Crystal & Symmetry & System & Method & Remark & Result & measured \\
\hline
ordered In0.2Al0.8Sb & Imm2 & ε_biax = +1.5% in the (001) plane & DFT (PBEsol) & without LO-TO splitting & highest optical phonon frequency at Γ 308 cm^-1 & - \\
tetragonal zircon BiVO4 & I41/amd & - & PET-OMat-S (machine-learned potential) & - & lattice thermal conductivity at 300 K, averaged over x, y and z 1.895 W m⁻¹ K⁻¹; κL (⊥ c, 300 K) 1.474 W m⁻¹ K⁻¹; lattice thermal conductivity κL along c at 300 K 2.735 W m⁻¹ K⁻¹; average lattice thermal conductivity of the isotopically pure crystal at 300 K 1.896 W m⁻¹ K⁻¹ & BiVO4 (C2/c): thermal conductivity = 1.74 W/(m K) (polycrystal, 96% dense, 295 K, laser flash diffusivity with DSC heat capacity) \\
SiSn & Pmma & at 8 GPa & r2SCAN meta-GGA & - & longest Si–neighbour distance in the first coordination sphere 2.514 Å; volume strain εV -9.649 % & - \\
YCo2SiSb & I4mm & - & HSE06 hybrid DFT & - & calculated band-gap energy 0.00 eV & - \\
InZnGa6 & P4/mmm & - & DFT (PBEsol) & - & near-Fermi-level density of states (DOS, window half-width ≈ 0.2 eV) 0.341 states/eV per atom & - \\
CaCuAl & P4/nmm & keeping the CaPtAl lattice & r2SCAN meta-GGA & - & average nearest-neighbor distance 2.728 Å; average nearest-neighbor distance at the 4-coordinate Cu site 2.508 Å & - \\
SrCaBr2 & R-3m & -3% uniaxial strain along [1-100] & DFT (PBEsol) & without LO-TO splitting & highest optical phonon frequency at Γ 165 cm^-1 & - \\
La6Cu3Ni & Amm2 & +0.5% uniaxial strain parallel to [010] & HSE06 hybrid DFT & - & calculated band-gap energy 0.00 eV & - \\
Be2Mg2STe3 & P-4m2 & - & MACE-MPA-0 (machine-learned potential) & - & heat of formation -0.62 eV/atom & - \\
ZnTeO4 & P2/c & ε_biax = +2.4% in the (010) plane & r2SCAN meta-GGA & - & mean atomic volume 11.4 Å^3/atom & - \\
Cd2Ge2BiAs3 & C2 & - & r2SCAN meta-GGA & - & calculated band-gap energy 0.00 eV & - \\
LaAgSi & I41md & - & PET-MAD-S 1.6 (machine-learned potential) & without LO-TO splitting & highest optical phonon frequency at Γ 299 cm^-1 & - \\
Cs2K2Mg4SbAs3 & I4mm & - & PET-OMat-S+D3(BJ) (machine-learned potential) & - & bulk elastic modulus 24 GPa & - \\
Ba4ZnIn & P4/mmm & - & r2SCAN meta-GGA & - & intrinsic resistivity at 300 K 49.2 μΩ·cm & - \\
Ca3Ga2As4 & C2/c & - & DFT (PBEsol) & doubtful & average high-frequency dielectric constant 11.90; isotropically averaged refractive index n(λ → ∞) 3.449 & - \\
half-Heusler TaRhSn & - & +4.5% biaxial (001) strain at constant perpendicular cell length & PBE0 & - & calculated smallest valence-to-conduction band gap at the same k-point 2.411 eV & - \\
PbSnSSe & P2/m & ε_biax = +1.6% in the (010) plane & HSEsol+SOC & - & mean atomic volume 26.3 Å^3/atom & - \\
SrRhNi & Imma & - & r2SCAN meta-GGA & - & near-Fermi-level density of states (DOS, window half-width ≈ 0.2 eV) 0.753 states/eV per atom & - \\
Ba2GeTe2F2 & P-4m2 & - & LC-ωPBE & - & calculated band-gap energy 4.95 eV & - \\
InAlP2 & I-42d & -3% biaxial strain in the (001) plane & HSE06 hybrid DFT & - & cell length a 5.515 Å; cell length c 11.66 Å; crystallographic density Dx 3.815 g/cc; average nearest-neighbor distance 2.395 Å; shortest In–neighbor distance in the first coordination shell 2.523 Å; longest In–neighbour distance in the first coordination sphere 2.523 Å & - \\
Mg2Er & Fd-3m & - & HSE06 hybrid DFT & - & near-Fermi-level density of states (DOS, window half-width ≈ 0.2 eV) 0.737 states/eV per atom; near-EF spin polarization 33.27 %; maximum local spin moment 3.188 μB & Mg2Er (P63/mmc): ordered moment = 7.6 μB (for Er, 3.7 K, neutron powder diffraction) \\
CaLuZn & I4mm & on the lattice of CaLaZn & LDA+SOC & - & near-Fermi-level density of states (DOS, window half-width ≈ 0.2 eV) 0.953 states/eV per atom; average Fermi velocity 3.001 10⁵ m/s & - \\
Li2MgHfSe4 & P2/m & - & SCAN0 & - & calculated smallest valence-to-conduction band gap at the same k-point 2.434 eV & - \\
Ti3Ir2ZnGa2Al & Amm2 & - & SevenNet-0 (machine-learned potential) & - & lowest optical-branch frequency at the BZ center (negative for an imaginary mode) 53.00 cm^-1 & - \\
Mo2Ni4Al3Ga3 & I4/mmm & - & r²SCAN+rVV10 & - & calculated band-gap energy 0.00 eV & - \\
LaIrAu & P-6m2 & - & PET-OMat-S (machine-learned potential) & - & mean atomic volume 23.8 Å^3/atom & - \\
Tl2BaCd2O4 & C2/m & - & DFT (PBEsol) & - & lowest optical-branch frequency at the BZ center (negative for an imaginary mode) 13.51 cm^-1 & - \\
Cd3MgS3Te & R3m & - & r2SCAN meta-GGA & without LO-TO splitting & highest optical phonon frequency at Γ 316 cm^-1 & - \\
YSc3Ga2N6 & P2/m & - & HSE06 hybrid DFT & - & mean atomic volume 11.3 Å^3/atom & - \\
MgInBr2Cl & P4/mmm & - & LAK & - & effective mass of electrons 0.35 m_e & - \\
FeAl (iron monoaluminide) & Imma & external pressure of 2 GPa & TPSS & - & calculated band-gap energy 0.00 eV & FeAl (Pm-3m) at ambient pressure: band gap = 0 eV (metallic, no gap) \\
HfTiZnIn & P4mm & - & DFT-LDA & - & heat of formation -0.23 eV/atom & - \\